DFT results

Mn3Zn in I4/mmm
functional: DFT-PBEsol
volume: 11.8 Å³/atom

NiMn in R-3m
functional: vdW-DF2
remark: doubtful: it relaxed to a cell whose proportions differ from the given one's by over 8%
volume: 13.4 Å³/atom
measured: NiMn (P4/mmm): volume = 11.89 Å³/atom (diffraction)

AlB2-type LuB2 in P6/mmm
functional: DFT-PBEsol
volume: 10.9 Å³/atom
measured: volume = 11.26 Å³/atom (diffraction)

Bi2O2Te in No. 139
functional: DFT-PBEsol
volume: 19.9 Å³/atom

ZrNBr in No. 65, at 6 GPa
functional: DFT-PBE
volume: 18.5 Å³/atom
measured: ZrNBr (Pmmn) at ambient pressure: volume = 21.37 Å³/atom (diffraction)

SnBi2S2Te2 in No. 119
functional: PET-MAD-S 1.6 (machine-learned potential)
volume: 29.8 Å³/atom

MgZn3Cd2O6 in No. 8, (100) in-plane biaxial strain of +2%
functional: SevenNet-l3i5 (machine-learned potential)
volume: 14.0 Å³/atom

K2NaGaAs2 in No. 72
functional: DFT-PBE
volume: 28.3 Å³/atom
measured: volume = 27.31 Å³/atom (diffraction)

NbW2MoSi8 in No. 10, (010) in-plane biaxial strain of +0.75%
functional: PET-MAD-S 1.6 (machine-learned potential)
volume: 13.7 Å³/atom

NiCu5 in No. 123, +1% [100] uniaxial strain
functional: DFT-PBEsol
volume: 11.2 Å³/atom

NiFe in No. 10
functional: WC
volume: 10.9 Å³/atom
measured: NiFe (P4/mmm): volume = 11.49 Å³/atom (diffraction)

C40 TaGe2, -0.5% [0001] uniaxial strain
functional: DFT-PBEsol
volume: 15.8 Å³/atom
measured: unstrained TaGe2 (P6222): volume = 15.79 Å³/atom (diffraction)

YSc2InN4 in No. 47, (100) in-plane biaxial strain of +2%
functional: DFT-PBEsol
volume: 12.7 Å³/atom

TaRu in P4/mmm, -1% biaxial strain in the (110) plane
functional: DFT-PBE
volume: 15.9 Å³/atom
measured: unstrained TaRu (P4/mmm): volume = 15.37 Å³/atom (diffraction)

C15 ScAl2 in No. 227, -0.75% [111] uniaxial strain
functional: DFT-PBE
volume: 18.1 Å³/atom

Ti4CrN5 in No. 166, at 12 GPa
functional: DFT-PBE
volume: 9.0 Å³/atom

GaAl2N3 in No. 8, (010) in-plane biaxial strain of -1.5%
functional: DFT-PBEsol
volume: 10.6 Å³/atom

ZrSi2O6 in C222, at 4.5 GPa
functional: DFT-r2SCAN
volume: 16.3 Å³/atom

Li2SrNb2O7 in No. 63, -1.5% [010] uniaxial strain
functional: DFT-PBEsol
volume: 11.6 Å³/atom
measured: unstrained Li2SrNb2O7 (Cmcm): volume = 11.74 Å³/atom (diffraction)

Fe2PtPd in No. 123, (100) in-plane biaxial strain of -2%
functional: MACE-MPA-0 (machine-learned potential)
volume: 13.8 Å³/atom

Sc2Se2Te in R-3m
functional: r2SCAN+rVV10
volume: 26.3 Å³/atom

PrAu2Al2 in No. 129, (110) in-plane biaxial strain of -0.75%
functional: DFT-PBEsol
volume: 19.7 Å³/atom

Ga5BAs6 in P3m1
functional: DFT-PBEsol
volume: 21.5 Å³/atom

SrPbNb2O6 in No. 123
functional: MACE-MPA-0 (machine-learned potential)
volume: 13.7 Å³/atom

WSiC2 in No. 160
functional: DFT-PBE
volume: 11.8 Å³/atom

SrAl2ZrO6 in No. 121, at 5 GPa
functional: DFT-PBEsol
volume: 9.9 Å³/atom

CsRbTeI6 in No. 216, +1.5% [001] uniaxial strain
functional: DFT-PBE
volume: 48.3 Å³/atom

Y2PCl2F in No. 47
functional: PET-MAD-S 1.6 (machine-learned potential)
volume: 25.3 Å³/atom

ordered Cd0.5Zn0.5O in No. 156, (10-10) in-plane biaxial strain of +0.75%
functional: revPBE+D3
volume: 14.8 Å³/atom

K2ZrWO6 in No. 123, (100) in-plane biaxial strain of -1.6%
functional: PET-MAD-S 1.6 (machine-learned potential)
volume: 13.0 Å³/atom

Co3Ge2 in No. 187
functional: CHGNet 0.3.0 (machine-learned potential)
volume: 12.9 Å³/atom

NbSe2 in No. 194
functional: GFN1-xTB (tight binding)
volume: 17.5 Å³/atom
measured: volume = 21.44 Å³/atom (diffraction)